Simulation summary

tetragonal MnCo [P4/nmm]
functional: r²SCAN
largest atomic moment: 3.48 μB
magnetisation: 0.00 T
size of the spin polarisation at Fermi level: 0.00 %
lead of parallel spins over the best other order: -121 meV per magnetic atom

monoclinic Cs16AgCu15Se16 [C2/m]
functional: HSEsol
energy of formation: -0.82 eV per atom

Ba2PdZn [R3m], (0001) surface
functional: RPBE
adsorption energy of H by RPBE: -0.36 eV
adsorption energy of OH by RPBE: -1.78 eV
adsorption energy of H less that of OH by RPBE: 1.42 eV

rhombohedral HfTaC2 [R-3m], isolated Sn impurity
functional: r²SCAN
heat of solution of Sn: 4.05 eV
heat of solution of Sn at saturation: 4.05 eV
change of volume by one atom of Sn: 4.3 Å³

orthorhombic LaAgSi2 [Cmcm], (061) facet
functional: r²SCAN
work function: 3.76 eV

tetragonal MgHg2Cd2Te5 [I-4m2], potassium at an interstitial site (K_i)
functional: r²SCAN+rVV10
remark: may include the filling of a band, with the framework broken
binding energy of one added K atom: 0.58 eV

wurtzite ZnO, (21-30) facet
functional: r²SCAN
surface energy: 1.17 J/m²

orthorhombic BaCu2Te2 [Pnma]
functional: HSE06+D3
computed band gap: 1.15 eV

hexagonal BiPd2Te2 [P6_3/mmc]
functional: r²SCAN+rVV10
net moment: 0.00 μB per atom

trigonal AlSiCN [P3m1], (11-20) facet
functional: r²SCAN+D3
semilocal ionisation energy: 5.79 eV
semilocal electron affinity: 1.91 eV

YHf2N3 [P63/mmc]
functional: r²SCAN
net moment: 0.00 μB per atom

orthorhombic Fe5Ir3 [Cmmm]
functional: r²SCAN
shear modulus: 115 GPa
Young's modulus: 296 GPa

rhombohedral Zr8O7Se9 [R3], spin polarisation off
functional: r²SCANh
energy of formation: -2.47 eV per atom

CdAs2 [I4122]
functional: QSGW with the vertex
band gap by QSGW with the vertex: 0.90 eV
least direct gap by QSGW with the vertex: 1.43 eV
experiment: band gap 1.0 eV (298 K)

LaZnAl [C2/m]
functional: r²SCAN
energy of formation: -0.48 eV per atom

triclinic TaSbO4 [P-1]
functional: HSE06
computed band gap: 3.75 eV
experiment: TaSbO4 (Pna21): band gap 3.7 eV (powder, diffuse reflectance)

Ba2AgZn3 [Fmmm]
functional: r²SCAN
energy of formation: -0.23 eV per atom

tetragonal Ti3Mn2Rh [P4/mmm], (102) facet
functional: r²SCAN
surface energy: 2.19 J/m²

rhombohedral AuIn7Nb8F48 [R-3]
functional: r²SCAN
volume: 18.7 Å³ per atom

trigonal Bi15Mg32PO72 [P3]
functional: r²SCAN
volume: 11.3 Å³ per atom

tetragonal CaAg16Mg7Ge8O32 [I-4], (101) facet
functional: r²SCAN
surface energy: 0.82 J/m²

hexagonal Nb2Co4P3 [P-62m]
functional: r²SCAN
largest atomic moment: 0.69 μB
magnetisation: 0.27 T
size of the spin polarisation at Fermi level: 96 %
lead of parallel spins over the best other order: 13 meV per magnetic atom

monoclinic Ag12Zn11In12OsSe36 [Cm]
functional: r²SCAN+rVV10
energy of formation: -0.53 eV per atom

orthorhombic ZrPdIn2 [Cmcm]
functional: r²SCAN
density: 8.74 g/cm³
energy above competing phases: 82 meV/atom
cohesive energy: 4.13 eV/atom
states at Fermi level: 0.60 per eV per atom